{"compound": "FeCo2S4", "space_group": "C2/m, #12", "method": "PET-OMat-S (machine-learned potential)", "K_0 [GPa]": 82}
{"compound": "B3P2As", "space_group": "Imm2, #44", "method": "GFN1-xTB (tight binding)", "K_0 [GPa]": 159}
{"compound": "cubic indium(III) nitride", "method": "SevenNet-l3i5 (machine-learned potential)", "K_0 [GPa]": 126, "experimental value": "InN (wurtzite, P63mc): bulk modulus = 140 GPa (300 K, adiabatic, derived from measured elastic constants)"}
{"compound": "yttrium(III) chloride", "space_group": "Pm-3m, #221", "method": "GGA-PBE", "K_0 [GPa]": 37}
{"compound": "ordered AlSb0.5As0.5", "space_group": "P-4m2, #115", "method": "GGA-PBEsol", "K_0 [GPa]": 62}
{"compound": "Mo6SiAs", "space_group": "Pm-3", "method": "MACE-MPA-0 (machine-learned potential)", "K_0 [GPa]": 274}
{"compound": "ScGaAlN3", "space_group": "P3m1, #156", "method": "GGA-PBEsol", "K_0 [GPa]": 231}
{"compound": "ordered Ge0.75Sn0.25", "space_group": "P-4m2, #115", "method": "GGA-PBEsol", "K_0 [GPa]": 59}
{"compound": "ordered Hf0.5Zr0.5CO4", "space_group": "I-4m2, #119", "method": "SevenNet-0 (machine-learned potential)", "K_0 [GPa]": 189}
{"compound": "niobium arsenide", "space_group": "I41md, #109", "system": "in the unit cell of NbP", "method": "PET-OMAD-S (machine-learned potential)", "K_0 [GPa]": 251, "experimental value": "NbAs (tetragonal, I41md): bulk modulus = 179.6 GPa (powder, 300 K, high-pressure XRD)"}
{"compound": "palladium", "method": "GGA-PBEsol", "K_0 [GPa]": 205, "experimental value": "bulk modulus = 195 GPa"}
{"compound": "hexagonal-diamond Ge", "space_group": "P63/mmc", "method": "PET-MAD-S 1.6 (machine-learned potential)", "K_0 [GPa]": 60, "experimental value": "Ge (diamond, Fd-3m): bulk modulus = 75 GPa (single crystal, adiabatic)"}
{"compound": "PdNi3GeSi", "space_group": "P3m1", "method": "PET-OMat-S (machine-learned potential)", "K_0 [GPa]": 170}
{"compound": "copper", "method": "LDA", "K_0 [GPa]": 187, "experimental value": "bulk modulus = 133 GPa (fcc)"}
{"compound": "Fe5CoNi2B8", "space_group": "Pm", "method": "MACE-MPA-0 (machine-learned potential)", "K_0 [GPa]": 248}
{"compound": "Zn2AsI", "space_group": "R3m, #160", "method": "GGA-PBEsol", "K_0 [GPa]": 30}
{"compound": "SnSi3", "space_group": "P-4m2", "method": "r²SCAN", "K_0 [GPa]": 78}
{"compound": "Sc3InAlN5", "space_group": "R3m", "method": "PET-OMat-S (machine-learned potential)", "K_0 [GPa]": 195}
{"compound": "ordered Zn0.75Hg0.25Se", "space_group": "Pm, #6", "method": "PET-OMat-S+D3(BJ) (machine-learned potential)", "K_0 [GPa]": 58}
{"compound": "L12 titanium trialuminide", "method": "r²SCAN", "K_0 [GPa]": 116, "experimental value": "TiAl3 (I4/mmm): bulk modulus = 97 GPa (ultrasonic pulse echo)"}
{"compound": "Rb2Al2SO3", "space_group": "R-3m, #166", "method": "SevenNet-0 (machine-learned potential)", "K_0 [GPa]": 63}
{"compound": "ZrScAuGa", "space_group": "F-43m, #216", "method": "PET-OMat-S (machine-learned potential)", "K_0 [GPa]": 100}
{"compound": "zirconium(IV) sulfide", "space_group": "P-3m1, #164", "method": "PBE+D3(BJ)", "K_0 [GPa]": 39, "experimental value": "bulk modulus = 32.7 GPa (powder, synchrotron XRD without pressure medium)"}
{"compound": "copper germanide", "space_group": "Pm-3m, #221", "method": "GGA-PBE", "K_0 [GPa]": 124}
{"compound": "CsCl-type cesium iodide", "space_group": "Pm-3m, #221", "method": "PBE+D3(BJ)", "K_0 [GPa]": 12, "experimental value": "bulk modulus = 12.4 GPa (single crystal, 295 K, from single-crystal elastic constants)"}
{"compound": "CuPt-ordered In0.5Ga0.5Sb", "method": "GGA-PBE", "K_0 [GPa]": 40}
{"compound": "cubic hafnia", "method": "MACE-MPA-0 (machine-learned potential)", "K_0 [GPa]": 248, "experimental value": "HfO2 (PbCl2 type, Pnma): bulk modulus = 340 GPa"}
{"compound": "rock-salt lead(II) sulfide", "method": "SCAN", "K_0 [GPa]": 59, "experimental value": "bulk modulus = 52.9 GPa"}
{"compound": "SnPb4SeTe4", "space_group": "R3m, #160", "method": "PET-OMAD-S (machine-learned potential)", "K_0 [GPa]": 41}
{"compound": "indium monosulfide", "space_group": "P-6m2, #187", "method": "PET-OMat-S+D3(BJ) (machine-learned potential)", "K_0 [GPa]": 29}
{"compound": "Ti4Fe2CN", "space_group": "P-3m1, #164", "method": "SevenNet-0 (machine-learned potential)", "K_0 [GPa]": 153}
{"compound": "fcc Ir", "space_group": "Fm-3m", "method": "GGA-PBE", "K_0 [GPa]": 354, "experimental value": "bulk modulus = 341 GPa (fcc, powder, 300 K, XRD in diamond-anvil cell)"}